First-principles data

Crystal & Space group & System & Functional & Remark & Result & measured \\
\hline
Ca$_3$AsPO$_8$ & R3m & - & MACE-MPA-0+D3(BJ) (machine-learned potential) & - & atomic volume 12 A^3/atom & - \\
MgCd4SSe4 & Imm2 & - & PBEsol & - & atomic volume 27 A^3/atom & - \\
SnSiC$_2$ & P3m1 & neutral missing Sn atom (v$_\text{Sn}$) (site 3 of 3), 36-atom cell, μ$_i$ = μ$_i$(pure element) & PBE & - & defect formation enthalpy ΔH$_f$ 5.6 eV & - \\
HfFe$_2$ & Fd$\bar{3}$m & - & r2SCAN & - & density of states within about 0.4 eV of the Fermi energy 0.461 states/eV per atom; near-E$_F$ spin polarization -0.04 %; largest atomic spin magnetic moment 2.469 Bohr magnetons & - \\
Mg$_2$CdZnO$_4$ & Pmm2 & - & r2SCAN & - & a 3.068 Å; b-axis lattice constant 4.378 Å; unit-cell edge length c 6.225 Å & - \\
PdZn & R$\bar{3}$m & - & PBEsol & - & atomic volume 14 A^3/atom & PdZn (P4/mmm): volume = 14.06 Å³/atom (diffraction) \\
WMoC (001) & P2$_1$/c & 6.0 Å thin film & PBEsol & - & surface formation energy 3.5 J/m2 & - \\
Ge$_3$Si$_3$N$_8$ & Imm2 & neutral missing Si atom (v$_\text{Si}$) (4-fold site), supercell size: 28 atoms & PBE & doubtful & calculated widest DOS gap near the Fermi level E$_F$ 1.657 eV & - \\
fcc cobalt metal (001) & - & 14.0 Å thin film & vdW-DF-cx & - & total magnetic moment per atom 1.6 μB/atom & - \\
germanium(IV) nitride & P31c & O dopant on a N site (O$_\text{N}$) (site 3 of 4), on 1 of 16 sublattice sites & AM05 & doubtful & total magnetic moment per cell 0.002 Bohr magnetons; largest atomic spin magnetic moment 0.000 Bohr magnetons & - \\
ZrSnTe$_4$ & P$\bar{3}$m1 & - & LDA & - & density of states within about 0.4 eV of the Fermi energy 0.386 states/eV per atom & - \\
BiSbTe$_3$ & R3m & free-standing 2D crystal, N = 2 layers & PBE0@PBE & doubtful & CBM depth below vacuum 3.9 eV & - \\
PdNi & R-3m & - & LDA & - & density of states within about 0.4 eV of the Fermi energy 1.463 states/eV per atom; near-E$_F$ spin polarization -58.46 %; largest atomic spin magnetic moment 0.816 Bohr magnetons & - \\
CdHgSTe & R3m & As substituting for Te, 1 in 7 & PET-OMat-S (machine-learned potential) & - & substitution energy E$_{sub}$ 1.2 eV & - \\
HgZnS$_2$ & P6$_3$mc & - & PET-OMat-S (machine-learned potential) & - & atomic volume 23 A^3/atom & - \\
K$_{10}$Au$_2$AsP$_3$ & P3m1 & - & revPBE & - & conduction-band effective mass 0.29 m_0 & - \\